crystal & space group & functional & volume per atom [Å^3/atom] & lab value \\
\hline
Gd3MgO & Pm-3m & DFT (r2SCAN) & 23.4 & - \\
Li2CdGeTe4 & No. 121 & hybrid DFT (HSE06) & 31.1 & - \\
La5Si2Bi2 & No. 64 & r2SCAN+rVV10 & 30.9 & - \\
RbZnPO4 & No. 4 & DFT (r2SCAN) & 15.3 & - \\
Zr5Se4 & No. 87 & DFT (r2SCAN) & 22.2 & - \\
La2Pd6Zn & No. 164 & DFT (r2SCAN) & 18.9 & - \\
Li5YS4 & No. 71 & r2SCAN+rVV10 & 18.3 & - \\
Ag4Au4Sn & No. 139 & r2SCAN+rVV10 & 17.7 & - \\
AgCuAl2Se4 & No. 82 & DFT (r2SCAN) & 23.1 & - \\
Sr3Si6O9N4 & No. 143 & DFT (r2SCAN) & 13.1 & - \\
In2AlN3 & Cmc21 & DFT (PBEsol) & 13.6 & - \\
CaGeO3 & No. 148 & DFT (r2SCAN) & 11.6 & CaGeO3 (Pnma): volume = 10.32 Å³/atom (diffraction) \\
AuCu3-type YbTl3 & - & DFT (r2SCAN) & 27.1 & - \\
ScInTe3 & No. 161 & r2SCAN+rVV10 & 31.3 & - \\
Hf3Co2In3 & No. 189 & DFT (r2SCAN) & 18.6 & - \\
MgAl2SnAs4 & No. 121 & HSEsol & 24.6 & - \\